DFT results

* Mg2 N5 P3 Si4 Zn2 in P1, +1% axial strain in the [100] direction: PET-OMat-S (machine-learned potential) energy difference ΔE with respect to the unstrained lattice 1.045 meV per atom, stress along the uniaxial loading direction (positive for tension) 2.455 GPa
* PdSn4 in Ccce: MACE-MPA-0 (machine-learned potential) formation energy -0.24 eV atom⁻¹; vs experiment: formation enthalpy -135 kJ/mol, or -0.2798 eV/atom
* TiTaNbN3 in P3m1, at 10 GPa: PBE electronic density of states near the Fermi level (within about 0.2 eV) 0.401 states/eV per atom
* B3 In1 P4 in R3m: rVV10 electronic density of states near the Fermi level (within about 0.2 eV) 0.199 states/eV per atom
* Co2NiSi6 in Immm: PBE lattice constant a 3.795 Å, unit-cell parameter b 5.384 Å, lattice parameter c 11.39 Å, density ρ 4.923 g/cc, average nearest-neighbour interatomic distance 2.318 Å
* Ce1 La1 Sb2 Te2 in P4mm: PET-OMat-S (machine-learned potential) V/N 30.6 Å^3/atom
* Ag1 Al1 Te2 in P-3m1, (0001)-plane biaxial strain: +3%, cell clamped out of plane: PET-OMat-S (machine-learned potential) energy difference ΔE with respect to the unstrained lattice 15.71 meV per atom, average of the two in-plane principal stresses (tension taken as positive) 3.085 GPa
* Ruddlesden-Popper Sr$_{2}$SnO$_{4}$ in I4/mmm: SCAN V/N 14.8 Å^3/atom
* Zn2SnGeO6 in R3, +1.5% biaxial strain in the (0001) plane: GLLB-SC computed band gap 3.60 eV
* Ge1 Ti1 in F-43m: PBEsol V/N 23.9 Å^3/atom
* B3 HfN: PBE electronic density of states near the Fermi level (within about 0.2 eV) 0.324 states/eV per atom, ⟨v$_{F}$⟩ 7.369 10⁵ m/s
* As1 B4 N3 in Amm2, at the lattice parameters of B$_{4}$N$_{3}$P: GFN1-xTB (tight binding) electronic density of states near the Fermi level (within about 0.4 eV) 0.106 states/eV per atom
* Au1 Cl2 Li1 in Amm2: SevenNet-l3i5 (machine-learned potential) (remark: doubtful: it relaxed to a cell whose proportions differ from the given one's by over 8%; without LO-TO splitting) highest optical phonon frequency at Γ 269 cm⁻¹
* Cu3 Mn1 N1 in P4/mmm: PBE (remark: not the ground state) electronic density of states near the Fermi level (within about 0.2 eV) 0.442 states/eV per atom, spin polarization near E$_{F}$ -52.23 %, maximum local spin moment 2.901 μB
* Cs1 H2 Na1 O2 in Pm: PBEsol (remark: doubtful) hole conductivity effective mass (directional harmonic mean) 1.686 m0
* Co1 Fe3 S2 Se2 in Pm, -3% axial strain in the [100] direction: PBEsol V/N 12.9 Å^3/atom